Calculated properties

Crystal & Space group & System & Functional & Remark & V/N [A^3/atom] & observed \\
\hline
aluminium diboride & P6/mmm & - & r²SCAN+SOC & - & 8 & - \\
gold gallium telluride (AuGaTe$_2$) & I$\bar{4}$2d & - & AM05 & - & 30 & - \\
dinickel phosphide & I4/mcm & under 8 GPa & r²SCAN-L & doubtful: it relaxed to a cell whose proportions differ from the given one's by over 8% & 11 & Ni2P (P-62m) at ambient pressure: volume 11.17 Å³/atom (diffraction) \\
Mg5S3SeTe & Imm2 & - & LDA & - & 24 & - \\
calcium telluride (CaTe$_2$) & I4/mcm & - & PBEsol & - & 30 & - \\
lanthanum silver silicide (LaAg$_2$Si$_2$) & Fmmm & - & PBEsol & - & 19 & LaAg2Si2 (I4/mmm): volume 19.63 Å³/atom (diffraction) \\
In$_7$PSb$_6$ & I$\bar{4}$m2 & - & SOGGA11 & - & 34 & - \\
ilmenite-type ZnGeO3 & R-3 & - & PBEsol & - & 10 & - \\
silver tin telluride (AgSn$_2$Te$_3$) & Immm & ε_[010] = +1%, uniaxial & rMS-RPBEl & - & 29 & - \\
Cu2ZnBr4 & P-42m & at 3 GPa & r2SCAN & - & 23 & - \\
Au$_2$CdSiSeTe$_3$ & Cm & - & SevenNet-l3i5 (machine-learned potential) & - & 31 & - \\
HfRu$_2$Ga intermetallic & Immm & - & r²SCAN+SOC & - & 15 & - \\